First-principles data

Within G0W0@r²SCAN, InS [R3m] (start: r²SCAN) is found to have a minimum direct band gap Eg (G0W0 on r2SCAN) of 1.99 eV and an energy of the minimum direct gap above Eg in r²SCAN-based G₀W₀ of 0.00 eV. As measured, InS (Pnnm) has a smallest direct gap of 2.44 eV (single crystal, 300 K, optical measurements).
BeZnTe2 [I-42d, #122] (start: r²SCAN) was studied in G0W0@r²SCAN, where its minimum direct band gap Eg (G0W0 on r2SCAN) equals 3.25 eV and its energy of the minimum direct gap above Eg in r²SCAN-based G₀W₀ equals 0.08 eV.
Within G0W0@r²SCAN, GeWO4 [Pna21, #33] (start: r²SCAN) is found to have a minimum direct band gap Eg (G0W0 on r2SCAN) of 2.71 eV and an energy of the minimum direct gap above Eg in r²SCAN-based G₀W₀ of 0.03 eV.
CsLiBe2I4Br2 [P1] was studied in G0W0@r²SCAN, where its minimum direct band gap Eg (G0W0 on r2SCAN) equals 6.42 eV and its energy of the minimum direct gap above Eg in r²SCAN-based G₀W₀ equals 0.03 eV.